First-principles data

compound; space group; case; functional; remark; calculated E_gap [eV]; measured
tetragonal bismuth iron oxide; P4mm; +3% biaxial strain in the (001) plane, other dimensions held; rev-vdW-DF2; -; 0.61; -
titanium(III) oxybromide; -; two-dimensional crystal; LDA; -; 0.00; -
luzonite Al0.25Ga0.75As; P-43m; -; HSE06; -; 1.17; Al0.25Ga0.75As (alloy, F-43m): band gap = 1.81 eV (film, 300 K, direct, reflectivity)
monoclinic ScYSi2O7; C2; -; RPBE; -; 4.91; -
HfZrO4; P-4m2; +1% uniaxial strain along [001]; HSE06@PBE; -; 6.30; -
trigonal AlScInN3; P3m1; -; PBE; -; 1.33; -
rhombohedral Ta3Zr2N5; R-3m; -; r²SCAN+SOC; -; 0.00; -
monoclinic ordered Sn0.2Si0.8; Cm; -2.4% biaxial strain in the (001) plane; PBE; -; 0.00; -
trigonal NbSSe; P3m1; -; r²SCAN+rVV10; -; 0.00; -
double perovskite caesium silver indium bromide; Fm-3m; -; PBE; doubtful: so small a gap may close between the k-points; 0.06; optical gap = 2.36 eV (powder, diffuse reflectance)
goethite (HFeO2); Pnma; -; LDA; -; 0.50; -
tetragonal MgSn5O6; P4mm; at 4 GPa; r²SCAN+D3(BJ); doubtful: the gap is so narrow that the bands may be crossed or inverted; 0.02; -